DFT results

- NbTiHf$_{2}$N (P4/mmm, no. 123): rev-vdW-DF2 D(E) averaged from about 0.2 eV below to about 0.2 eV above E$_{F}$ 0.659 states/eV per atom
- MgMoSe4 (P2/c): PET-OMAD-S (machine-learned potential) lowest zone-centre optic mode frequency (negative when imaginary) 39.73 1/cm
- CdScLaMg (F-43m, no. 216), +1% uniaxial deformation along [100]: r2SCAN ρ 4.958 g/cm^3, mean nearest-neighbour distance 3.257 Å, shortest Cd nearest-neighbour distance 3.254 Å, longest center-to-vertex distance in the Cd coordination polyhedron 3.281 Å, ⟨ε$_{⊥}$⟩ -0.293 %
- Ti$_{2}$Ge (P4/nmm, no. 129): PBEsol room-temperature resistivity 41.6 uOhm cm
- NbTiZrN$_{3}$ (Imm2, no. 44): PBEsol v$_{L}$ (polycrystal) 8.411 km/s, transverse sound velocity v$_{t}$ of the polycrystalline aggregate 4.744 km/s, Debye temperature derived from elastic moduli 716.1 K
- NaLi2AcP2 (P-3m1): r2SCAN hole effective mass m$_{h}$* harmonically averaged over directions 0.471 m₀
- BeRb$_{2}$Cs$_{2}$AsP (R3m, no. 160): PBEsol conduction-band effective mass 0.27 m₀
- Na2YSbSe4 (P2/m): PBEsol K$_{0}$ 40 GPa
- ordered YSc$_{0.5}$In$_{0.5}$N$_{2}$ (Pmm2, no. 25), -3.6% uniaxial deformation along [001]: PBE0-1/3 calculated minimum direct band gap 3.112 eV
- PtSrGe$_{3}$ (Fmm2, no. 42): HSEsol calculated E$_{g}$ 0.00 eV [lab value: PtSrGe3 (BaNiSn3 type, I4mm): band gap = 0 eV (a metal, no gap)]
- ordered Zr$_{0.25}$Ti$_{0.75}$Te$_{2}$ (R-3m, no. 166), -1% uniaxial deformation along [1-100]: rVV10 volume per atom 29.6 Å³/atom
- Mo$_{2}$ZrO$_{8}$ (C2/c, no. 15), -2.4% axial strain along [010] at fixed cross-section: r2SCAN mean nearest-neighbour distance 1.823 Å, shortest Mo nearest-neighbour distance 1.683 Å, longest center-to-vertex distance in the Mo coordination polyhedron 2.058 Å
- zinc-blende SrO (F-43m, no. 216): r2SCAN+D3(BJ) mean clamped-ion dielectric constant 3.156, directionally averaged long-wavelength refractive index 1.777, optical anisotropy Δn (n$_{e}$ − n$_{o}$) 0.000 [lab value: SrO (Fm-3m): electronic permittivity = 3.31 (square of refractive index, labelled sodium D line); SrO (rock-salt, Fm-3m): refractive index = 1.87 (at 589 nm)]
- ordered MgSe$_{0.25}$Te$_{0.75}$ (R3m, no. 160): r2SCAN unit-cell edge length a 4.478 Å, c lattice constant 43.97 Å, ρ 3.647 g/cm^3, mean nearest-neighbour distance 2.710 Å
- Y$_{2}$O$_{2}$Te (I4/mmm, no. 139): PET-MAD-S 1.6 (machine-learned potential) volume per atom 19.0 Å³/atom
- TeO$_{2}$ (Aea2, no. 41): PBEsol+D3(BJ) (remark: doubtful: it relaxed to a cell whose proportions differ from the given one's by over 8%; without LO-TO splitting) maximum zone-center phonon frequency (no LO-TO splitting) 555 1/cm [lab value: TeO2 (P43212): highest zone-centre phonon = 786 cm⁻¹ (single crystal, 85 K, Raman scattering)]
- TaHf$_{2}$Se$_{4}$Te$_{2}$ (P3m1, no. 156): r2SCAN+D3(BJ) lowest zone-centre optic mode frequency (negative when imaginary) 17.75 1/cm
- Zr$_{2}$GeC (R-3m, no. 166): LAK D(E) averaged from about 0.2 eV below to about 0.2 eV above E$_{F}$ 0.406 states/eV per atom, avg. Fermi velocity v$_{F}$ 5.556 10⁵ m/s
- ordered SnSSe$_{0.5}$Te$_{0.5}$ (P3m1, no. 156), +1% uniaxial deformation along [1-100]: vdW-DF-cx D(E) averaged from about 0.2 eV below to about 0.2 eV above E$_{F}$ 0.245 states/eV per atom, ΔE vs. the undeformed cell 0.436 meV/atom, uniaxial stress (tension positive) 0.604 GPa
- Rh$_{2}$SrSiAs (I4mm, no. 107): PET-OMAD-S (machine-learned potential) volume per atom 17.8 Å³/atom
- MoCo2B2 (I4/mmm), on the lattice of NbCo2B2: HSE06 calculated E$_{g}$ 0.00 eV
- Al$_{2}$GaAs$_{3}$ (C222$_{1}$, no. 20): rMGGAC (remark: doubtful) conduction-band effective mass 0.36 m₀
- ordered Ac$_{2}$Se$_{0.5}$S$_{1.5}$Te (Cm, no. 8): r2SCAN calculated E$_{g}$ 2.57 eV
- InBa$_{2}$KBr$_{6}$ (R3, no. 146): PBEsol lowest zone-centre optic mode frequency (negative when imaginary) 33.86 1/cm, mean clamped-ion dielectric constant 3.200, directionally averaged long-wavelength refractive index 1.789, optical anisotropy Δn (n$_{e}$ − n$_{o}$) -0.030
- In$_{2}$Cs$_{3}$I$_{5}$ (C2/m, no. 12): LDA volume per atom 46.0 Å³/atom
- Ta$_{2}$BP (P6$_{3}$/mmc, no. 194): PET-OMAD-S (machine-learned potential) volume per atom 13.8 Å³/atom
- ordered In$_{0.75}$Ga$_{0.25}$As$_{0.75}$Sb$_{0.25}$ (Pm, no. 6), -1.5% uniaxial deformation along [001]: r2SCAN longest center-to-vertex distance in the Sb coordination polyhedron 2.773 Å, ⟨ε$_{⊥}$⟩ 0.417 %
- LiNaSeO$_{4}$ (I-4, no. 82): HSE06 calculated E$_{g}$ 6.18 eV
- ZrTi3Si4 (Pm): LDA calculated E$_{g}$ 0.00 eV
- AuGa5Te8 (P-42m): ωB97X calculated minimum direct band gap 5.034 eV
- Zn$_{2}$Pd$_{4}$TiTa (Cmmm, no. 65): PBEsol (remark: doubtful: it relaxed to a cell whose proportions differ from the given one's by over 8%) net magnetic moment μ 0.06 μ_B/atom
- CdCaNaSb (F-43m, no. 216): PBEsol (remark: without LO-TO splitting) maximum zone-center phonon frequency (no LO-TO splitting) 166 1/cm